compound & symmetry & case & experimental value & theory & remark & result \\
\hline
Ba3Sr2In4 & P-3m1 & Hf substituting for Sr, 1 in 8 & - & SG4 & - & near-Fermi-level density of states (DOS, window half-width ≈ 0.4 eV) 0.771 states/eV per atom \\
Fe$_3$Al & Fm$\bar{3}$m, #225 & - & ordered moment 2.18 μB (for Fe) & PBEsol & - & near-Fermi-level density of states (DOS, window half-width ≈ 0.4 eV) 1.047 states/eV per atom; spin polarisation in the vicinity of the Fermi level -18.41 %; maximum local spin moment 2.351 Bohr magnetons \\
MnCo2Zn & Fm-3m & - & - & WC & - & near-Fermi-level density of states (DOS, window half-width ≈ 0.4 eV) 1.061 states/eV per atom; spin polarisation in the vicinity of the Fermi level 49.77 %; maximum local spin moment 2.299 Bohr magnetons \\
K3Ta2PbO9 & P-3m1 & Rb substituting for K (site 1 of 2), 1 in 6 & - & vdW-DF-cx & - & near-Fermi-level density of states (DOS, window half-width ≈ 0.4 eV) 0.446 states/eV per atom \\
spinel Mg$_2$VO$_4$ & - & iron substituting for vanadium, substituted fraction x = 1/4 & - & MVS & - & near-Fermi-level density of states (DOS, window half-width ≈ 0.4 eV) 0.275 states/eV per atom; spin polarisation in the vicinity of the Fermi level 95.11 %; net spin magnetisation per cell 7 Bohr magnetons; maximum local spin moment 4.076 Bohr magnetons \\
Ba$_2$F$_5$ & Ibam, #72 & - & - & PBEsol & - & near-Fermi-level density of states (DOS, window half-width ≈ 0.4 eV) 0.979 states/eV per atom \\
Cu3SbS4 & P-43m & - & - & PBEsol & - & near-Fermi-level density of states (DOS, window half-width ≈ 0.4 eV) 0.355 states/eV per atom; G$_{Hill}$ 24.62 GPa; isotropic Young's modulus in the Voigt–Reuss–Hill (VRH) scheme 67.11 GPa; elastic modulus C$_{11}$ 103.1 GPa; elastic modulus C$_{12}$ 70.98 GPa; elastic modulus C$_{44}$ 32.79 GPa \\
La$_3$ScSn$_{12}$ & P4/mmm, #123 & neutral missing tin atom (site 5 of 5), periodic cell with 32 atoms & - & PBEsol & - & near-Fermi-level density of states (DOS, window half-width ≈ 0.4 eV) 0.562 states/eV per atom \\
Pt$_9$Pd$_2$Sb & P4/mmm, #123 & - & - & PBEsol & - & near-Fermi-level density of states (DOS, window half-width ≈ 0.4 eV) 1.202 states/eV per atom \\
MgNiP & P4/nmm & - & - & r²SCAN+rVV10 & - & near-Fermi-level density of states (DOS, window half-width ≈ 0.4 eV) 0.522 states/eV per atom \\
YAuSi & P6$_3$/mmc, #194 & neutral antisite gold on the silicon sublattice, periodic cell with 24 atoms & - & HSE06 & - & near-Fermi-level density of states (DOS, window half-width ≈ 0.4 eV) 0.380 states/eV per atom \\
Ni5GeSi & P4/mmm & Ga substituting for Ge, 1 in 4 & - & AM05 & - & near-Fermi-level density of states (DOS, window half-width ≈ 0.4 eV) 0.621 states/eV per atom \\
Sn$_4$BiTe$_5$ & R$\bar{3}$m, #166 & neutral antisite bismuth on the tellurium sublattice (site 3 of 3), periodic cell with 30 atoms & - & r²SCAN & - & near-Fermi-level density of states (DOS, window half-width ≈ 0.4 eV) 0.391 states/eV per atom \\
Mg9Si5 & P63/m & Hf substituting for Mg (11-fold site), 1 in 18 & - & PBEsol & - & near-Fermi-level density of states (DOS, window half-width ≈ 0.4 eV) 0.260 states/eV per atom \\
Fe$_7$PtNi$_6$ & P4/mmm, #123 & - & - & optPBE-vdW & - & near-Fermi-level density of states (DOS, window half-width ≈ 0.4 eV) 0.822 states/eV per atom; spin polarisation in the vicinity of the Fermi level -35.86 %; maximum local spin moment 2.576 Bohr magnetons \\
Ir2ZnGa & P4/mmm & neutral Ir-on-Zn antisite, 32-atom cell & - & r²SCAN & - & near-Fermi-level density of states (DOS, window half-width ≈ 0.4 eV) 0.328 states/eV per atom \\
Ca8PdAu5 & I-4 & neutral Ca interstitial, 28-atom cell & - & r²SCAN+rVV10 & - & near-Fermi-level density of states (DOS, window half-width ≈ 0.4 eV) 0.539 states/eV per atom \\
ScTiNi$_4$Ga$_2$ & P$\bar{6}$m2, #187 & neutral missing scandium atom, periodic cell with 32 atoms & - & HSE06 & - & near-Fermi-level density of states (DOS, window half-width ≈ 0.4 eV) 0.471 states/eV per atom \\
ZrS & P4/nmm, #129 & - & - & HSE06 & - & near-Fermi-level density of states (DOS, window half-width ≈ 0.4 eV) 0.503 states/eV per atom \\
PtAu4Ag & Cmc21 & - & - & rev-vdW-DF2 & - & near-Fermi-level density of states (DOS, window half-width ≈ 0.4 eV) 0.363 states/eV per atom \\
awaruite (Ni$_3$Fe) & - & molybdenum substituting for nickel, substituted fraction x = 1/24 & - & r²SCAN & doubtful & near-Fermi-level density of states (DOS, window half-width ≈ 0.4 eV) 0.661 states/eV per atom; spin polarisation in the vicinity of the Fermi level -53.69 %; net spin magnetisation per cell 38.65 Bohr magnetons; maximum local spin moment 3.126 Bohr magnetons \\
ScSe$_5$ & Cmcm, #63 & - & - & r²SCAN+D3(BJ) & - & near-Fermi-level density of states (DOS, window half-width ≈ 0.4 eV) 0.349 states/eV per atom \\
Ca$_8$Zn$_6$CdIn & Cmmm, #65 & - & - & r²SCAN & - & near-Fermi-level density of states (DOS, window half-width ≈ 0.4 eV) 0.604 states/eV per atom; energy relative to the composition-weighted average of Ca$_4$Zn$_3$In and Ca$_4$Zn$_3$Cd in their I4/mmm forms 0.368 meV atom⁻¹ \\
Ti$_4$SnBiN$_2$ & P$\bar{6}$m2, #187 & neutral missing bismuth atom, periodic cell with 32 atoms & - & LDA & - & near-Fermi-level density of states (DOS, window half-width ≈ 0.4 eV) 0.637 states/eV per atom \\
A15 Nb$_3$Al & - & cadmium substituting for niobium, substituted fraction x = 1/24 & - & HSE06 & - & near-Fermi-level density of states (DOS, window half-width ≈ 0.4 eV) 0.732 states/eV per atom \\
ZrFe$_{10}$Si$_2$ & C2/m, #12 & gallium substituting for silicon, substituted fraction x = 1/4 & - & SOGGA & - & near-Fermi-level density of states (DOS, window half-width ≈ 0.4 eV) 0.927 states/eV per atom; spin polarisation in the vicinity of the Fermi level -12.84 %; net spin magnetisation per cell 37.38 Bohr magnetons; maximum local spin moment 2.212 Bohr magnetons \\
VNi$_6$Si & P4/mmm, #123 & neutral missing vanadium atom, periodic cell with 32 atoms & - & r²SCAN+rVV10 & - & near-Fermi-level density of states (DOS, window half-width ≈ 0.4 eV) 0.760 states/eV per atom \\
Ti$_2$SbTe$_2$ & R$\bar{3}$m, #166 & neutral interstitial tellurium, periodic cell with 35 atoms & - & HSE06+D3(BJ) & - & near-Fermi-level density of states (DOS, window half-width ≈ 0.4 eV) 0.442 states/eV per atom \\
InGa$_2$N$_2$As & P3m1, #156 & neutral missing gallium atom (next to 1 N), periodic cell with 24 atoms & - & SCAN & - & near-Fermi-level density of states (DOS, window half-width ≈ 0.4 eV) 0.173 states/eV per atom \\
YSc$_3$Zn$_8$ & P3m1, #156 & - & - & BEEF-vdW & - & near-Fermi-level density of states (DOS, window half-width ≈ 0.4 eV) 0.855 states/eV per atom \\
Hf$_2$Co$_5$B$_4$ & Fmmm, #69 & gold substituting for cobalt (site 1 of 3), substituted fraction x = 1/15 & - & rMS-RPBEl & - & near-Fermi-level density of states (DOS, window half-width ≈ 0.4 eV) 0.486 states/eV per atom \\
RuCo$_6$ & R$\bar{3}$m, #166 & iron substituting for cobalt (site 3 of 3), with 4.17% iron & - & SOGGA & - & near-Fermi-level density of states (DOS, window half-width ≈ 0.4 eV) 1.258 states/eV per atom; spin polarisation in the vicinity of the Fermi level -41.24 %; net spin magnetisation per cell 37.14 Bohr magnetons; maximum local spin moment 2.546 Bohr magnetons \\